## triphylite (LiFePO4)
GGA-PBEsol results
remark: not the ground state; doubtful: the gap is so narrow that the bands may be crossed or inverted
theoretical band gap Eg: 0.13 eV

## ZrTiSe4 in I-4m2, -1.5% uniaxial strain along [100]
GFN1-xTB (tight binding) results
theoretical band gap Eg: 0.00 eV

## NiAs-type BaO, -1.6% axial strain in the [1-100] direction
HSE06@PBE results
theoretical band gap Eg: 3.95 eV
measured: unstrained BaO (Fm-3m): band gap = 3.9 eV

## orthorhombic tridymite (SiO2) in C2221, uniaxial [100] strain of +1%, laterally clamped
PBE0@PBE results
theoretical band gap Eg: 8.09 eV
measured: unstrained SiO2 (phase not stated): band gap = 9.0 eV (300 K)

## ordered Ta0.5Nb0.5W in F-43m, pressure: 6 GPa
WC results
theoretical band gap Eg: 0.00 eV

## layered perovskite KLaTiO4
AM05 results
theoretical band gap Eg: 2.43 eV
measured: band gap = 4.09 eV (powder)

## In5AlP4As2 in Cm, +3% biaxial strain in the (001) plane
PBE+D3(BJ) results
theoretical band gap Eg: 0.22 eV

## ordered KTa0.5Nb0.5O3 in Fm-3m
HSE06@PBE results
theoretical band gap Eg: 3.71 eV
measured: KTa0.5Nb0.5O3 (alloy): band gap = 3.6 eV